Simulation summary

At the DFT (r2SCAN) level, the intermetallic Hf2Al(100) surface (I4/mcm) (13.5 Å thin film) shows a computed bandgap of 0.0 eV.
According to hybrid DFT (HSE06), the moly disilicide(001) surface (Pnma) (8.4 Å thin film) has a computed bandgap of 0.0 eV.
At the HISS level, InMnF3 (indium manganese fluoride) (Ama2) (remark: not the ground state) shows a computed bandgap of 3.3 eV.
At the hybrid DFT (HSE06) level, BaCu2Se2 (barium copper selenide) (P-3m1) shows a computed bandgap of 1.7 eV. Experiment gives BaCu2Se2 (Pnma) a band gap of 1.63 eV (diffuse reflectance).
According to HSE12, intermetallic RhPtPd4 (C2/m) has a computed bandgap of 0.0 eV.
According to HSE12s, V5Si (vanadium silicide) (Cmmm) has a computed bandgap of 0.0 eV.
According to hybrid DFT (HSE06), a (100) slab of Na3CoO2 (sodium cobalt oxide) (P42/mnm) (9.3 Å thin film) has a computed bandgap of 1.9 eV.
At the BEEF-vdW level, the intermetallic IrAu8(110) surface (I4/mmm) (12.2 Å thin film) shows a computed bandgap of 0.0 eV.
At the rVV10 level, intermetallic Ti2Pt6CuAg3 (Cm) shows a computed bandgap of 0.0 eV.
At the hybrid DFT (HSE06) level, a (110) slab of Zr2Ti2VN5 (zirconium titanium vanadium nitride) (I4mm) (4.4 Å thin film) shows a computed bandgap of 0.0 eV.
At the DFT (r2SCAN) level, a nanosheet of Ge2Sb2Se5 (P-3m1) (2-layer stack) shows a computed bandgap of 0.5 eV.
According to PBEsol+SOC, intermetallic FePt4 (I4/m) has a computed bandgap of 0.0 eV.
At the r2SCAN+SOC level, intermetallic TiNbAu (P4/nmm) shows a computed bandgap of 0.0 eV.
At the DFT (LDA) level, intermetallic BaSrPdAl (R3m) shows a computed bandgap of 0.0 eV.
According to DFT (r2SCAN), the Bi2Ge2O7(110) surface (C2/m) (11.3 Å thin film) has a computed bandgap of 2.8 eV.
At the DFT (r2SCAN) level, BaB6 (Pm-3m) (remark: doubtful: the gap is so narrow that the bands may be crossed or inverted) shows a computed bandgap of 0.0 eV.
At the DFT (r2SCAN) level, a (100) slab of BaRhGe3 (barium rhodium germanide) (I4mm) (9.0 Å thin film) shows a computed bandgap of 0.0 eV.
At the rev-vdW-DF2 level, a nanosheet of Sb3AsSe6 (P21/m) (number of layers: 1) shows a computed bandgap of 0.6 eV.
At the DFT (LDA) level, the Ba2CaSeO6(110) surface (Fm-3m) (11.5 Å thin film) shows a computed bandgap of 1.9 eV.
At the AM05 level, Ir4Co2Ru3 (Immm) shows a computed bandgap of 0.0 eV.
At the r2SCAN-L level, K2HgSeTe (P21/m) shows a computed bandgap of 1.0 eV.
At the WC level, AuCoS2 (R-3m) shows a computed bandgap of 0.3 eV.
At the DFT-PBEsol level, a (110) slab of intermetallic Fr3Bi (ca. 10 Å thick, outermost francium exchanged for sodium) shows a computed bandgap of 0.0 eV.
According to hybrid DFT (HSE06), the Si5CGe4(010) surface (Cm) (5.6 Å thin film) has a computed bandgap of 0.0 eV.